When unstrained V2O3 (R-3c) is measured, the volume is 9.88 Å³/atom (diffraction). DFT-PBE predicts that corundum-type V2O3 in R-3c (+3% uniaxial strain along [0001]) has a volume of 10.3 Å³ per atom. DFT-PBE predicts that CoPtPd2Si4 in Pm (-0.75% uniaxial strain along [001]) has a d_max from Pd to its first coordination shell of 2.885 Å and a strain averaged over the two transverse directions of 0.269 %. DFT-PBE gives C5Fe9Ni3 in P-62m, #189 a maximum site-projected spin moment of 1.590 μB. PBE+D3(BJ) predicts that MoSe7TeW3 in Pm, #6 has a shortest Se–neighbor distance in the first coordination shell of 2.504 Å and a d_max from Se to its first coordination shell of 2.657 Å. DFT-PBE predicts that InN4Y3 in R-3m, #166 (-2.4% biaxial strain in the (0001) plane) has an a-axis lattice constant of 3.375 Å, a c of 33.57 Å, a crystal density of 6.583 g/cm3, a mean distance to the closest neighbouring atom of 2.392 Å, a shortest Y–neighbor distance in the first coordination shell of 2.378 Å and a d_max from Y to its first coordination shell of 2.423 Å. HSE06@PBE predicts that BaGa2O8Si2 in P-3, #147 has a calculated Eg^dir of 6.191 eV. DFT (r2SCAN) predicts that C5Mo2TaW2 in P3m1, #156 (P3m1 order with 7% unlike pairs) has a density of states within about 0.4 eV of the Fermi energy of 0.277 states/eV per atom. When RbCaF3 (Pm-3m) is measured, the volume is 17.56 Å³/atom (diffraction). PET-OMat-S (machine-learned potential) predicts that RbCaF3 in Pm-3m has a volume of 18.4 Å³ per atom. DFT-PBEsol gives Ba2O6PbZr in P4/mmm, #123 (+1.2% biaxial strain in the (001) plane) a volume of 15.3 Å³ per atom. In the lab, LiNO3 (R-3c) shows a highest zone-centre phonon of 1385 cm⁻¹ (single crystal, polarized Raman spectroscopy). DFT-PBEsol predicts that LiNO3 in R-3c, #167 (remark: without LO-TO splitting) has a top zone-centre optical mode of 1409 1/cm. DFT (LDA) predicts that CaGe2 in I4/mmm, #139 has a density of states within about 0.2 eV of the Fermi energy of 0.423 states/eV per atom, a ⟨vF⟩ of 8.684 10⁵ m/s, a VRH shear modulus G of 20.00 GPa, an E_Hill of 53.84 GPa, an E − E(R-3m) of 185.0 meV per atom and a Hill-averaged Poisson ratio of 0.346. DFT-PBE gives CdTe2Zn in R3m, #160 (at 0.5 GPa) (remark: without LO-TO splitting) a top zone-centre optical mode of 167 1/cm. DFT-PBE predicts that HfN2Ti in P4/mmm, #123 (at 4 GPa) has a volume of 10.6 Å³ per atom. BLYP gives InScN2 in P3m1 (remark: without LO-TO splitting) a top zone-centre optical mode of 543 1/cm. rigid-ion Morse (force field) predicts that MgNi2O3 in P-3m1, #164 (-1% biaxial strain in the (0001) plane) has a volume of 9.2 Å³ per atom. MACE-MPA-0 (machine-learned potential) predicts that AsGa3PSb in P3m1, #156 has an elastic stiffness constant C44 of 27.57 GPa, a Hill-averaged Poisson ratio of 0.281, a HV (empirical estimate) of 4.499 GPa, a longitudinal acoustic velocity (polycrystalline average) of 4.468 km s⁻¹, a transverse elastic wave velocity in the polycrystal of 2.466 km s⁻¹ and a θD^el of 281.0 K. DFT (r2SCAN) predicts that MgMn in Pm-3m, #221 has a net magnetic moment μ of 0.00 μ_B/atom. DFT-PBE predicts that Ga3O4 in Fd-3m, #227 (-0.8% uniaxial strain along [001]) has a density of states within about 0.4 eV of the Fermi energy of 0.204 states/eV per atom, a strain energy of 0.267 meV per atom and a uniaxial tensile stress (negative in compression) of -0.943 GPa. Measurements on unstrained O2Si (P3221) find a volume of 12.57 Å³/atom (diffraction). BKS (force field) gives O2Si in Fddd, #70 (+0.5% uniaxial strain along [100]) a volume of 13.8 Å³ per atom. DFT-PBEsol gives Br2OPb2 in Cmmm, #65 a calculated Eg^dir of 1.550 eV. DFT-PBEsol gives O6ReScSr2 in Fm-3m, #225 (+2.25% biaxial strain in the (001) plane) (remark: doubtful) a net magnetic moment μ of 0.08 μ_B/atom. DFT (r2SCAN) gives body-centered cubic Ru a density of states within about 0.2 eV of the Fermi energy of 1.841 states/eV per atom and a ⟨vF⟩ of 3.913 10⁵ m/s. DFT-PBEsol gives HgS2Zn in P63mc, #186 (remark: without LO-TO splitting) a top zone-centre optical mode of 330 1/cm. DFT (r2SCAN) predicts that pyrite-type MgTe2 in Pa-3 (+3% biaxial strain in the (111) plane, other dimensions held) (remark: doubtful) has an electron effective mass of 0.65 mₑ.